Computed values

| Compound | Symmetry | Case | observed | Theory | Cell volume per atom [A^3/atom] |
|---|---|---|---|---|---|
| triclinic HgGaCl4 | P-1, no. 2 | - | - | rev-vdW-DF2 | 27.3 |
| VPd5 | Cmmm | - | - | SOGGA | 14.0 |
| orthorhombic Fr3KBr4 | Cmmm, no. 65 | under uniaxial strain of +1.5% in the [010] direction | - | DFT-r2SCAN | 48.6 |
| rhombohedral LaH2Br | R-3m, no. 166 | - | - | r²SCAN+D3(BJ) | 18.5 |
| tetragonal BaSr2Ca3 | P4/mmm, no. 123 | - | - | DFT-HSE06 | 52.3 |
| monoclinic SrMoWS6 | C2, no. 5 | - | - | DFT-r2SCAN | 23.8 |
| monoclinic CuGeO3 | P2_1/c, no. 14 | +3% equibiaxial strain in (001) | unstrained CuGeO3 (Pmma): volume = 11.98 Å³/atom (diffraction) | DFT-r2SCAN | 10.7 |
| orthorhombic CdPb3SSe3 | Amm2, no. 38 | ordered Amm2 structure | - | SevenNet-l3i5 (machine-learned potential) | 28.2 |
| tetragonal CrMg3 | I4/mmm, no. 139 | - | - | DFT-HSE06 | 21.2 |
| LaScO | P4/nmm | - | - | MACE-MPA-0 (machine-learned potential) | 25.7 |
| hexagonal ZrPtAl | P-62m, no. 189 | - | - | DFT-PBEsol | 17.5 |
| orthorhombic Zr2Co2Au | Immm, no. 71 | - | - | PET-OMat-S (machine-learned potential) | 16.5 |